Computed values

C₃O₃N₃Br₃ (Fmm2, No. 42) by r²SCAN+D4 → V/N 18 Å^3/atom
strontium hydroxyfluoride (Pnma, No. 62) by r²SCAN+rVV10 → V/N 12 Å^3/atom
PdNiAc₂O₆ (P2₁/c, No. 14) by r²SCAN+U → V/N 13 Å^3/atom
Na2BaF4 (Pnma) by DFT-r2SCAN → V/N 15 Å^3/atom
CrAlLi₂O₄ (R3̄m, No. 166) by r²SCAN+U → V/N 8 Å^3/atom
Cu₂LaLiO₄ (P4₂/mmc, No. 131) by DFT-r2SCAN → V/N 12 Å^3/atom
IrW₃ (Pm3̄n, No. 223) by DFT-PBE → V/N 16 Å^3/atom
WBeCl₅ (C2/m, No. 12) by r²SCAN+U+rVV10 → V/N 26 Å^3/atom
MnCuGd₂O₆ (P2₁/c, No. 14) by DFT-r2SCAN → V/N 11 Å^3/atom
FeZrB₂O₆ (R3̄, No. 148) by DFT-PBE → V/N 10 Å^3/atom
ScBiRa₂O₆ (Fm3̄m, No. 225) by DFT-r2SCAN → V/N 15 Å^3/atom
RbNa3Pd2C4 (P21/m) by r²SCAN+rVV10 → V/N 19 Å^3/atom
Al₂Mn₇ (P4₂/mnm, No. 136) by DFT-r2SCAN → V/N 14 Å^3/atom
CePO4 (I41/a) by DFT-r2SCAN → V/N 12 Å^3/atom; vs experiment: CePO4 (P21/c): volume = 12.37 Å³/atom (diffraction)
Ta₁₀O₇ (I4/mmm, No. 139) by DFT-PBE → V/N 13 Å^3/atom
Fe₄CaP₄ (P4/mmm, No. 123) by r²SCAN+rVV10 → V/N 15 Å^3/atom
ReCs₃O₅ (Cmcm, No. 63) by DFT-r2SCAN → V/N 22 Å^3/atom
Fe₂LiF₆ (P1, No. 1) by r²SCAN+U → V/N 11 Å^3/atom; vs experiment: Fe2LiF6 (P42nm): volume = 11.34 Å³/atom (diffraction)
Co₆Fe₃Pr₂Si₉ (Cmmm, No. 65) by DFT-r2SCAN → V/N 13 Å^3/atom
Na5Cu3Au2O10 (C2/m) by r²SCAN+rVV10 → V/N 12 Å^3/atom
VTiO₄ (Pc, No. 7) by r²SCAN+U → V/N 9 Å^3/atom
Cd₄LiAs₃ (Cm, No. 8) by DFT-r2SCAN → V/N 24 Å^3/atom
Sn₃Cd₃La₂ (R3̄m, No. 166) by DFT-PBEsol → V/N 26 Å^3/atom
NiWSi (Imma, No. 74) by DFT-r2SCAN → V/N 12 Å^3/atom